crystal	space group	case	theory	remark	result	lab value
LiBaP	P63/mmc	(10-13) surface	r²SCAN	-	surface formation energy 0.68 J/m^2	-
PtLi	P-6m2, no. 187	-	PBEsol	-	crystal density 12.46 g cm⁻³; formation energy ΔE_cp relative to the most competing phases -71 meV/atom; electronic DOS g(E_F) 0.30 per eV per atom	-
HfZr2C3	Immm	-	r²SCAN	-	E_form -1.03 eV/atom	-
Ir2Os7Mo6N3(100) slab	Pmm2, no. 25	-	r²SCAN	-	adsorption energy E_ads of O at the r2SCAN level -0.05 eV; adsorption energy E_ads of N at the r2SCAN level -0.88 eV; nitrogen adsorption energy minus oxygen adsorption energy with the r2SCAN meta-GGA functional -0.83 eV	-
Nb2S5(10-10) slab	P321, no. 150	-	r2SCAN+D4	perhaps lowered by a distortion	surface formation energy 0.22 J/m^2	-
AlGaMgO4(110) slab	Imma, no. 74	-	r²SCAN	-	surface formation energy 1.71 J/m^2	-
Ru3YO9	Cmc21, no. 36	-	HSE06	-	theoretical smallest direct band-gap energy E_g,dir 0.78 eV	-
BeAl2SiN4	Pc	(230) surface	r²SCAN	may be polar	surface formation energy 2.34 J/m^2	-
Sc2NiAl	Fm-3m	no spin	r2SCAN+rVV10	-	crystal density 4.16 g cm⁻³; cohesive energy 4.67 eV/atom; electronic DOS g(E_F) 0.623 per eV per atom	-
SnZnCs2S4	C2, no. 5	-	r2SCAN+rVV10	-	net magnetic moment μ 0.00 μ_B/atom	-
Ba5K2F12	R-3m, no. 166	-	r2SCAN+rVV10	-	compression modulus 52 GPa	-
LaLiO2	P21/c, no. 14	-	PBEsol	-	crystal density 5.77 g cm⁻³; formation energy ΔE_cp relative to the most competing phases 3 meV/atom	-
InGaTiO5	Pnma	-	HSE06	-	theoretical smallest direct band-gap energy E_g,dir 4.11 eV	-
Rb3Mg3CH3Br8	Pnma, no. 62	-	r2SCAN+rVV10	-	crystal density 3.69 g cm⁻³; formation energy ΔE_cp relative to the most competing phases 47 meV/atom; cohesive energy 3.32 eV/atom	-
Mn3N(10-11) slab	P6322, no. 182	-	r²SCAN	-	surface formation energy 1.65 J/m^2	-
33R-SiC	-	C vacancy	r2SCAN, against HSE06's band edges	-	donor level below the CBM 1.46 eV; E_A − E_V 2.71 eV; ionization energy of the deepest defect level, measured from the nearer band edge 1.61 eV	-
MoV2O8	P-3m1, no. 164	-	r2SCAN+D4	-	volume 13.7 Å^3/atom	MoV2O8 (Cmm2): volume = 13.18 Å³/atom (diffraction)
LiGaSn2O6	Pnn2	-	r2SCAN+rVV10	-	average electron effective mass 0.31 m_0	-
GeSb4Te4	P-3m1, no. 164	-	r2SCAN+rVV10	-	volume 30.8 Å^3/atom	-
RbZr2Ti4Si10AsTe	Imm2	interstitial He	r²SCAN	-	binding energy of a single interstitial He atom -0.82 eV; volume change on inserting one He atom 7.9 Å³; change in total magnetic moment of the cell on adding one He atom 0.00 Bohr magnetons	-
Zr2SnN	P63/mmc	(10-10) surface	r²SCAN	-	r²SCAN adsorption energy E_ads of molecularly adsorbed H2O -0.79 eV	-
Ni6Tm3Ge2	Im-3m, no. 229	-	r²SCAN	-	E_form -0.62 eV/atom	-
GaCo3Fe2	P-3m1, no. 164	-	r²SCAN	-	modulus of rigidity (G) 112 GPa; E 286 GPa	-
bixbyite-type Fe2O3	-	-	HSE06	-	E_form -1.72 eV/atom	Fe2O3 (haematite, R-3c): formation enthalpy = -824.2 kJ/mol, or -1.708 eV/atom (298.15 K)
W16Zr7PdO64	R3, no. 146	-	r²SCAN	-	volume 17.4 Å^3/atom	-
Co2Zr4C	Fd-3m, no. 227	-	r²SCAN	-	compression modulus 142 GPa	-
Fe3MnSi4(110) slab	Im-3m, no. 229	treated as non-magnetic	r²SCAN	-	surface formation energy 2.15 J/m^2	-
Ta4S9(0001) slab	R3m, no. 160	-	r2SCAN+rVV10	-	surface formation energy 0.10 J/m^2	-
AlInBeSiP4	I-4, no. 82	-	DD-r2SCANH with spin-orbit coupling	-	theoretical bandgap energy 2.12 eV	-
NbZrO4	C2/m, no. 12	-	DD-r2SCANH with spin-orbit coupling	-	theoretical bandgap energy 1.43 eV	-
Ho2PbTe4	Pnma, no. 62	-	r²SCAN	-	compression modulus 38 GPa	-
HfCdMgS4	Imma, no. 74	-	r2SCAN+rVV10	-	compression modulus 75 GPa	-